First-principles data

- SrHgCdF6 [P-6]: derived from the RPA on the volume (on PBEsol's orbitals) density calculated in the random-phase approximation 7.34 g/cm3
- tetragonal CaRh2As2 [No. 139]: r2SCAN density 7.35 g/cm3, cohesion energy 4.58 eV atom⁻¹, density of states at the Fermi level 0.62 per eV per atom
- tetragonal Gd2IrIn8 [No. 123]: r2SCAN E_form -0.50 eV atom⁻¹
- orthorhombic CsNaPtS2 [No. 36]: r²SCAN+rVV10 volume 27.0 Å3/atom
- tetragonal ThCo2B2 [No. 139]: r2SCAN E_form -0.48 eV atom⁻¹
- monoclinic Ag2ZnSe2 [No. 4]: r²SCAN+rVV10 net magnetization 0.00 μB per atom
- rhombohedral rubidium tantalate (RbTaO3) [No. 160]: r²SCANh volume 13.2 Å3/atom; vs lab value: RbTaO3 (C2/m): volume = 16.53 Å³/atom (diffraction)
- Mg2B2O5 [P-1]: evGW0 computed E_g 9.20 eV
- Ca2Pt6B3 [P-6m2]: r2SCAN E_form -0.70 eV atom⁻¹
- rhombohedral BiCmBr6 [No. 146]: r²SCAN+rVV10 (remark: the magnetic order is undecided) maximum atomic magnetic moment μ_max 6.75 μB, magnetisation μ_0M 0.29 T, ferromagnetic stabilization energy relative to the lowest competing magnetic order 0.0 meV per magnetic atom
- Lu2O3 [R-3c]: r2SCAN density 9.72 g/cm3, cohesion energy 7.25 eV atom⁻¹; vs lab value: Lu2O3 (cubic, Ia-3): density = 9.41 g/cm³ (298 K)
- Mn2Se3 [Immm]: r2SCAN maximum atomic magnetic moment μ_max 3.96 μB, magnetisation μ_0M 0.87 T, abs(P(E_F)) 100 %, ferromagnetic stabilization energy relative to the lowest competing magnetic order 38 meV per magnetic atom